| crystal | space group | case | functional | remark | result | measured |
|---|---|---|---|---|---|---|
| Zr₃SnC | Cmcm | - | r²SCAN | - | net moment 0.00 μB/atom | - |
| Fe2GeSi | P4/mmm | (103) surface, no spin | GGA-PBEsol | - | surface energy 1.81 J/m2 | - |
| BaMnF5 | P212121 | - | HSE06 | - | calculated band gap 3.75 eV | - |
| Cu₁₆Fe₈Si₇PSe₃₂ | C2 | - | r²SCAN | - | density 5.19 g/cm³; energy above competing phases 54 meV/atom; cohesive energy 3.73 eV/atom; states at Fermi level 0.00 per eV per atom | - |
| Ba₂Si₅N₈ | Pmn2₁ | - | G0W0 with the Bethe-Salpeter equation (from r2SCAN) | - | calculated binding energy of the exciton that the optical gap counts 0.46 eV | - |
| GdCoSi | Pnma | - | r²SCAN | - | density 8.01 g/cm³; energy above competing phases 68 meV/atom; cohesive energy 5.08 eV/atom; states at Fermi level 0.50 per eV per atom | - |
| TaTe5 | Cmcm | - | r2SCAN+rVV10 | - | exfoliation energy 18.1 meV/Å²; exfoliation energy without the dispersion term 3.43 meV/Å² | - |
| CrSb3C8N8H20F24 | P1 | - | r2SCAN+rVV10 | - | energy of formation -1.26 eV/atom | - |
| NaInTe₂ | I4̄2d | - | r²SCAN | - | volume 38.3 Å³/atom | NaInTe2 (I4/mcm): volume 31.53 Å³/atom (diffraction) |
| Lu2O3 | Ia-3 | - | r²SCAN | - | calculated least direct gap 4.10 eV | band gap 5.5 eV |
| Y₃GaS₂ | Cmcm | neutral Y monovacancy (V_Y), Y-rich | r2SCAN+rVV10 | - | defect formation energy 1.45 eV | - |
| GeSi₂S₆ | C2/c | - | r2SCANh | - | calculated least direct gap 2.72 eV; calculated band gap with spin-orbit coupling 2.72 eV; density 2.60 g/cm³; energy above competing phases 68 meV/atom | - |
| chalcopyrite magnesium germanium diarsenide | - | (100) facet | GGA-PBEsol | - | surface energy 0.70 J/m2 | - |
| Cu₂InBS₄ | I4̄ | (110) facet | r²SCAN | - | adsorption energy of whole CH4 in r2SCAN -0.16 eV | - |
| Mg2ZnSeS2 | Cmc21 | - | HSE06+D3 | - | energy of formation -1.33 eV/atom | - |
| LaSnTe | P4/nmm | - | r²SCAN | - | density 6.67 g/cm³; cohesive energy 4.40 eV/atom; states at Fermi level 0.557 per eV per atom | - |
| Hf24Ta24N24Cl | Fmm2 | no spin | r²SCAN | - | density 14.55 g/cm³; cohesive energy 7.46 eV/atom; states at Fermi level 0.45 per eV per atom | - |
| Mg₇In₈MoF₄₀ | P1̄ | - | r²SCAN | the magnetic order is undecided | net moment 0.05 μB/atom | - |
| Sr₂CaMoO₆ | P2₁/c | - | r²SCAN | - | density 4.91 g/cm³; energy above competing phases -23 meV/atom; cohesive energy 5.76 eV/atom | - |
| Mg₃Hf₂Ni₂ | Cmmm | (010) facet | RPBE | - | adsorption energy of H by RPBE -0.29 eV | - |
| La₂InGe₂ | P4/mbm | - | r²SCAN | - | bulk modulus 61 GPa | - |
| chalcopyrite silver gallium disulfide | - | - | r²SCAN | - | density 4.66 g/cm³; energy above competing phases -71 meV/atom; cohesive energy 3.52 eV/atom | density 4.72 g/cm³ (chalcopyrite, X-ray) |
| orthorhombic gadolinium orthochromite | - | (100) facet | r2SCAN+U | - | adsorption energy of H on an anion -0.41 eV | - |
| barium digermanate | Cmce | - | HSE06 | - | energy of formation -2.09 eV/atom | - |
| Co₃Ir | Pm3̄m | (221) facet | r²SCAN | - | work function 4.83 eV | - |
| Cu₅Au₄ | I4/mmm | (411) facet | r²SCAN | - | work function 4.89 eV | - |
| PrAlTeO₆ | P3̄1c | - | HSE06 | without spin-orbit coupling | least vertical distance from the electrons' band to the next, near its edge, in HSE06, up to 5 eV 0.56 eV | - |
| Bi₂MgSnO₆ | P2₁/c | - | r2SCAN+rVV10 | - | volume 12.6 Å³/atom | - |
| CaGa₄O₇ | C2/c | - | r2SCAN+rVV10 | - | density-of-states mass of the electrons 0.37 mₑ; density-of-states mass of the holes 6.20 mₑ; electrons' least distance to the next band, among the states near their edge 2.76 eV; electron mass in the lightest direction 0.36 mₑ; electron mass in the heaviest direction 0.39 mₑ; distance from the electrons' edge to the other spin's 0.00 eV | - |
| ZnSnAsP | Cc | - | r2SCAN+rVV10 | - | shear modulus 39 GPa; Young's modulus 100 GPa | - |
| Y5GeTe5 | C2/m | - | r2SCAN+rVV10 | - | net moment 0.00 μB/atom | - |
| phenacite-type trigermanium tetranitride | - | - | HSE06 | - | calculated band gap 3.70 eV | - |